At the PET-OMAD-S (machine-learned potential) level, trigonal YLuO3 [#156] (under biaxial strain of -2% in the (0001) plane) shows a mean atomic volume of 12.7 A^3/atom.
As measured, Co (Fm-3m) has a Young's modulus of 199.7 GPa (β (fcc), 298 K) and a C11 of 225 GPa (298 K). As measured, Co (P63/mmc) has a shear modulus of 77.5 GPa (0 K). According to r2SCAN, cubic cobalt metal [#225] has a density of states N(E) averaged over approximately EF ± 0.2 eV of 0.643 states/eV per atom, a mean Fermi velocity ⟨vF⟩ of 5.485 10⁵ m/s, a spin polarisation of the electronic states near the Fermi level of -59.81 %, a G_VRH of 106.2 GPa, a Hill Young's modulus EH of 272.1 GPa and an elastic tensor component C11 of 280.9 GPa.
According to LDA, tetragonal Sr2MnCoO6 [#123] (-3% axial strain in the [110] direction) has a density of states N(E) averaged over approximately EF ± 0.2 eV of 0.698 states/eV per atom, a spin polarisation of the electronic states near the Fermi level of 11.12 % and a maximum site-projected spin moment of 2.169 μB.
According to PBE+D3(BJ), trigonal ordered InSe0.75S0.25 [#156] has an enthalpy of formation of -0.51 eV atom⁻¹.
At the PBE+D3(BJ) level, TaTe2 [R-3m] (-1.5% uniaxial strain along [11-20]) shows a density of states N(E) averaged over approximately EF ± 0.2 eV of 0.644 states/eV per atom, a mean Fermi velocity ⟨vF⟩ of 5.015 10⁵ m/s, an energy relative to the unstrained structure of 1.605 meV/atom and a uniaxial stress (tension positive) of -1.329 GPa.
At the PBE level, orthorhombic CuGaAsCl [#24] (under biaxial strain of -0.8% in the (100) plane) shows an energy relative to the unstrained structure of 0.551 meV/atom and a mean in-plane normal stress in the tension-positive convention of -0.411 GPa.
At the PBE level, monoclinic LaScTa2O8 [#5] shows a theoretical electronic band gap of 3.60 eV.
According to PET-OMAD-S (machine-learned potential), tetragonal LaSc2S4I [#123] has an elastic tensor component C44 of 6.17 GPa, a ν_VRH of 0.382, a longitudinal wave velocity of the polycrystalline aggregate of 4.452 km/s, a shear sound speed (polycrystalline) of 1.946 km/s and an elastic Debye temperature θD of 210.7 K.
At the WC level, ZrPtSe4 [P-3m1] (+1.6% biaxial strain in the (0001) plane) shows a theoretical electronic band gap of 0.00 eV.
At the SevenNet-0 (machine-learned potential) level, GaBSb2 [C2/m] (remark: without LO-TO splitting) shows a highest Γ-point phonon frequency of 423 1/cm.
According to GFN1-xTB (tight binding), monoclinic ordered Mo0.5W0.5S2 [#12] has a directionally averaged hole effective mass (harmonic mean) of 1.058 mₑ.
At the PBE level, rhombohedral InBN2 [#160] shows a directionally averaged hole effective mass (harmonic mean) of 0.347 mₑ.
At the PBE level, Ga5N2P2As [R3m] (-2% uniaxial strain along [0001]) shows a density of states N(E) averaged over approximately EF ± 0.2 eV of 0.065 states/eV per atom, an energy relative to the unstrained structure of 4.016 meV/atom and a uniaxial stress (tension positive) of -3.569 GPa.
In the lab, GeSSe (β) shows a density of 3.6 g/cm³ (phase obtained by shock compression). According to PBEsol, monoclinic GeSSe [#5] (C2-type ordering) has a calculated density of 4.047 g cm⁻³, an average nearest-neighbor distance of 2.294 Å, an a-axis lattice constant of 8.073 Å, a lattice parameter b of 9.267 Å, a lattice constant c of 8.057 Å and a cell angle beta (conventional cell) of 90.05 deg.
According to PBEsol, cubic ordered SrZr0.5Ti0.5O3 [#225] has a calculated density of 5.275 g cm⁻³, an average nearest-neighbor distance of 2.137 Å, an a-axis lattice constant of 8.024 Å and an average distance from the Sr site to its 12 nearest neighbors of 2.838 Å.
In the lab, Sr2MgB2O6 (C2/m) shows an optical gap of 7.21 eV (single crystal, UV cut-off edge in transmission). At the PBEsol level, monoclinic Sr2MgB2O6 [#12] shows a theoretical electronic band gap of 4.69 eV.
At the PBEsol level, Re3MoO12 [I4mm] (at 6 GPa) shows an a-axis lattice constant of 7.447 Å, a lattice constant c of 7.449 Å, a calculated density of 6.805 g cm⁻³, an average nearest-neighbor distance of 1.852 Å and a mean first-shell distance at the Re site of 1.856 Å.
According to PBE, trigonal LaLuAl2O6 [#164] has a mean atomic volume of 12.5 A^3/atom.
According to vdW-DF-cx, trigonal Cd3HgZn2Se6 [#156] (remark: doubtful: it includes the strain energy of another functional's geometry) has an enthalpy of formation of -0.47 eV atom⁻¹.
According to PBEsol, hexagonal ordered Hf0.5Zr0.5N [#187] has an a-axis lattice constant of 3.142 Å, a lattice constant c of 5.412 Å, a calculated density of 10.69 g cm⁻³ and an average nearest-neighbor distance of 2.256 Å.
According to PBE, Mn2FeNi [P4/mmm] (-0.75% biaxial strain in the (100) plane) has a net magnetic moment μ of 1.83 μB/atom.
When Nb2O5 (orthorhombic T-phase, Pbam) is measured, the band gap is 3.42 eV (powder, UV-vis spectroscopy). At the HSE06@PBE level, tetragonal diniobium pentoxide [#139] shows a theoretical lowest direct band-gap energy E_dir of 2.907 eV.
According to PBE, triclinic RhAg4 [#2] (using the CoAg4 cell parameters) has a density of states N(E) averaged over approximately EF ± 0.4 eV of 0.538 states/eV per atom.
According to PBEsol, AgCoO2 [R-3m] (-0.75% uniaxial strain along [0001]) has a theoretical electronic band gap of 0.26 eV.